1. HfRu8Si7 (space group P4/mmm, no. 123): r2SCAN meta-GGA ΔH_f -0.7 eV atom⁻¹
2. CuAsTe (space group Pnma, no. 62), compare: mixture: RPBE against the same mixture relaxed again RPBE reaction energy for formation from the competing phases 16 meV atom⁻¹
3. LiAcMo6Se6S2 (space group P-1, no. 2), neutral V_{Se}, Se-rich: r²SCAN+rVV10 ΔE_f 3.8 eV
4. BaInI3 (space group P63/m, no. 176): r2SCAN meta-GGA volume 40 Å³ per atom
5. garnet-type Ca3Dy2Ge3O12, ion: H, by: interstitial, directions: 3: a search for hops corrected in HSE06 (with a learned potential, which alone relaxed some or all structures) HSE06 hydrogen interstitial migration energy for three-dimensional diffusion 0.84 eV
6. Sc4Hf3ZrFe16 (space group P-43m, no. 215), plane: (1 1 1), along: 1 1 -2: r2SCAN meta-GGA ideal shear stress τ_max 12.5 GPa, shear strain at peak stress 41 %
7. Li10RhIrPd8In12 (space group F-43m, no. 216), (110) surface plane: r²SCAN+rVV10 surface energy σ 1.1 J/m^2
8. Mo4GaB4 (space group P-4m2, no. 115), (001) surface plane: the study of adsorption in HSE06 (starting from r²SCAN's structures) O adsorption energy (HSE06) 0.19 eV
9. BaRu2P2 (space group I4/mmm, no. 139): r2SCAN meta-GGA volume 20 Å³ per atom
10. Os2B3 (space group P63/mmc, no. 194), ruthenium dissolved at low concentration: r2SCAN meta-GGA solution energy of Ru on the Os site -0.90 eV, ΔH_sol(Ru on Os site) at saturation -0.05 eV, relaxation volume of Ru on the Os site -0.6 Å3
11. CdZn3CrON4 (space group P1): HSE06 hybrid DFT calculated lowest direct bandgap 2.41 eV
12. Y2O3 (space group P42/nmc, no. 137): r2SCAN meta-GGA compression modulus 122 GPa; vs measured: Y2O3 (Ia-3): bulk modulus 148.9 GPa (polycrystal, 99.7% dense, ultrasonic)
13. Ta4Si2C3 (space group P-3m1): r2SCAN meta-GGA theoretical density 11.81 g/cm^3, energy relative to competing phases 122 meV atom⁻¹, E_coh 7.60 eV atom⁻¹, electronic DOS g(E_F) 0.37 per eV per atom
14. Ta5Sb4 (space group I4/m, no. 87): r2SCAN meta-GGA ΔH_f -0.2 eV atom⁻¹
15. LiAlS2 (space group I-42d, no. 122): r²SCAN, without spin-orbit coupling, over all directions m_e* 0.43 m0
16. YScMg7Sn (space group P4/mmm), interstitial H: r2SCAN meta-GGA (remark: sensitive to the k-mesh) H–host binding energy for a single guest atom 0.89 eV